Calculated properties

Q: What does HLE17 give for Ba3CaSe4 in Cmmm (remark: doubtful)?
A: The electron effective mass is 0.53 m_e.

Task: estimate the DFT-LDA result for Ga2Te5 in I4/m.
Answer: calculated widest gap in the density of states around EF 0.915 eV and calculated ε(lowest unoccupied) − ε(highest occupied) 0.915 eV
Measurements on Ga2Te5 (I4/m) find a smallest direct gap of 1.36 eV (film, optical absorption corrected for scattering).

Q: What does HSE12s+SOC give for the (100) Zr₂PdH₂ surface in I4/mmm (4.7-Å-thick slab)?
A: The calculated bandgap is 0.00 eV.

Q: What does r2SCAN meta-GGA give for the (110) surface of Li2CdSb in Fm-3m (9.5 Å film)?
A: The E_vac − EF is 3.58 eV.

Task: estimate the r2SCAN meta-GGA result for MgZnSi2P4 in I-4.
Answer: cell length a 5.526 Å and lattice constant c 10.43 Å

Task: estimate the HSE12s result for MnPtF₆ in R3̄ (remark: not the ground state).
Answer: total magnetic moment per atom 0.62 μ_B/atom

Q: What does HSE06 hybrid DFT give for a Ca(Ag) center (site 2 of 2) in Ag₃PS₄ in Pmn2₁ (substitution level 1/12)?
A: The calculated widest gap in the density of states around EF is 1.986 eV and the calculated ε(lowest unoccupied) − ε(highest occupied) is 0.000 eV.
In the lab, undoped Ag3PS4 (Pmn21) shows an optical gap of 2.43 eV (at room temperature, by diffuse reflectance).

Q: What does DFT (PBEsol) give for DyZnAl in P6̄2m?
A: The density of states within about 0.4 eV of the Fermi energy is 2.016 states/eV per atom, the electron spin polarization in an energy window around EF is -76.27 % and the largest single-site spin moment (m_max) is 4.673 μ_B.

Q: What does r2SCAN+rVV10 give for the (110) Ta₃WMo₂ surface in P4/mmm (9.0-Å-thick slab)?
A: The E_vac − EF is 4.83 eV.

Task: estimate the AM05 result for the (010) MgLa₂Co₂ surface in Immm (11.4-Å-thick slab).
Answer: calculated bandgap 0.00 eV

Task: estimate the optB88-vdW result for Ge4Sb4S5Te5 in Cm.
Answer: calculated ε(lowest unoccupied) − ε(highest occupied) 0.000 eV

Q: What does AM05 give for the (11-20) surface of HgZn4Se2Te3 in R3m (4.2 Å film)?
A: The electron affinity χ is 2.97 eV.

Q: What does r2SCAN meta-GGA give for a neutral H interstitial in VPt14Ni in P4/mmm (32-atom cell)?
A: The electron spin polarization in an energy window around EF is -1.28 % and the largest single-site spin moment (m_max) is 1.110 μ_B.

Task: estimate the optPBE-vdW result for a neutral V(P) center in UNi₂P₂ in I4/mmm (pure-element reservoirs, 25-atom supercell) (remark: doubtful: it includes the strain energy of another functional's geometry).
Answer: defect formation enthalpy ΔHf 1.96 eV

Task: estimate the optB88-vdW result for the (100) Pd₈As₂P surface in C2/m (6.7-Å-thick slab).
Answer: density of states within about 0.2 eV of the Fermi energy 0.447 states/eV per atom

Q: What does HSE06 hybrid DFT give for a Sr(Ba) center (site 2 of 2) in Ba₂NiP in R3m (substitution level 1/14)?
A: The density of states within about 0.4 eV of the Fermi energy is 0.364 states/eV per atom.

Task: estimate the DFT (PBEsol) result for Co₈Ni₂Pt in C2/m.
Answer: total magnetic moment per atom 1.36 μ_B/atom

Task: estimate the rev-vdW-DF2 result for a Sn(V) center in CV₂ in P3̄m1 (16.7% Sn substitution) (remark: doubtful: the average over energy may be far from the value at the Fermi level itself, and can even change the other way).
Answer: density of states within about 0.4 eV of the Fermi energy 0.593 states/eV per atom

Task: estimate the SG4 result for the (010) Ca₃Cu₄Si₂ surface in C2/m (6.0-Å-thick slab).
Answer: E_vac − EF 3.50 eV

Q: What does r2SCAN meta-GGA give for Pt₃AuZn₂ in P4/mmm?
A: The cell length a is 2.860 Å and the lattice constant c is 10.92 Å.

Task: estimate the r2SCAN meta-GGA result for the (112̄0) CdAlSbS surface in R3m (10.6-Å-thick slab).
Answer: ionization potential 5.36 eV

Q: What does HSE06 hybrid DFT give for SnGe₃C₆ in R3m?
A: The calculated bandgap is 0.00 eV.

Q: What does DFT (PBEsol) give for Si substituting for C (site 3 of 4) in Hf2TiC3 in P-3m1 (1 in 24)?
A: The ΔE_sub is 3.39 eV.

Task: estimate the SevenNet-l3i5 (machine-learned potential) result for Mg₄TiIn in Amm2.
Answer: shear sound speed (polycrystalline) 1.808 km s⁻¹ and Debye temperature ΘD from the average sound velocity 217.4 K